At the PBEsol level, AuPd (I41/amd) shows a mean carrier speed at the Fermi energy of 3.100 10⁵ m/s.
At the r2SCAN+D3(BJ) level, Mg2GeSi (Amm2) shows an electronic density of states near the Fermi level (within about 0.2 eV) of 0.311 states/eV per atom, a polarization-averaged intraband plasma energy of 5.614 eV and an orientationally averaged ρλ figure of merit of 14.20 10⁻¹⁶ Ω m².
According to PET-OMAD-S (machine-learned potential), B1 Pt3 Y1 (P4mm) has a K0 of 190 GPa. Experiment gives B1 Pt3 Y1 (P4mm) a bulk modulus of 185 GPa (synchrotron powder XRD in a diamond anvil cell with He).
At the PBEsol level, Al4 Au4 Ti1 Zr3 (C2/m) shows a ΔEf of -0.62 eV/atom.
According to rVV10, Ba3 S4 Sb2 Te2 (R-3m) has an average volume per atom of 32.2 Å3/atom.
At the r2SCAN level, I6 La1 Na2 Tl1 (R3) (external pressure of 3 GPa) shows a lattice parameter along the a axis of 7.813 Å, a length of lattice vector c of 21.18 Å, a ρ_calc of 5.119 g/cm^3, a nearest-neighbor distance averaged over all atoms of 3.054 Å, a minimum distance from Na to its nearest neighbors of 3.006 Å and a largest Na–ligand distance in the first coordination shell of 3.095 Å.
According to RPA@r2SCAN, B2 TiAl has an energy relative to the P4/mmm phase of 152.0 meV/atom.
According to r2SCAN, Mg2Au3Sb (P-3m1) (on the lattice of Mg2Ir3Sb) has an electronic density of states near the Fermi level (within about 0.2 eV) of 0.256 states/eV per atom, a polarization-averaged intraband plasma energy of 6.450 eV, a ħω_p,ab of 6.239 eV, a Drude ħω_p (c-axis component) of 6.853 eV, an orientationally averaged ρλ figure of merit of 12.00 10⁻¹⁶ Ω m² and an ab-plane ρ × λ of 12.50 10⁻¹⁶ Ω m².
At the SCAN+rVV10 level, Hg7Se4Te3 (R3m) (remark: doubtful: it includes the strain energy of another functional's geometry) shows a ΔEf of -0.04 eV/atom.
At the r2SCAN level, KNa2SbSeS3 (Cm) shows a ΔEf of -1.00 eV/atom.
At the r2SCAN level, TaNbWRu3 (Pm) shows a lattice parameter along the a axis of 4.535 Å, a b lattice parameter of 3.031 Å, a length of lattice vector c of 6.933 Å, a ρ_calc of 13.63 g/cm^3, a nearest-neighbor distance averaged over all atoms of 2.610 Å and a conventional unit cell angle β of 103.4 °.
According to PBEsol, CrRh2 (Immm) (on the lattice of MoRh2) has a lowest ω_opt(Γ) (< 0 if imaginary) of 120.0 cm⁻¹.
According to PBEsol, Cu1 Pt2 (I4/mmm) has an average volume per atom of 13.8 Å3/atom.
According to BLYP, Ga1 Mn1 Si1 (I4/mmm) has an electronic density of states near the Fermi level (within about 0.2 eV) of 0.690 states/eV per atom.
According to PET-OMat-S (machine-learned potential), Al1 Co1 F6 (R-3) has a lowest ω_opt(Γ) (< 0 if imaginary) of 108.7 cm⁻¹.
At the AM05 level, Cl6 Cs1 V1 (F-43m) shows an average volume per atom of 36.2 Å3/atom.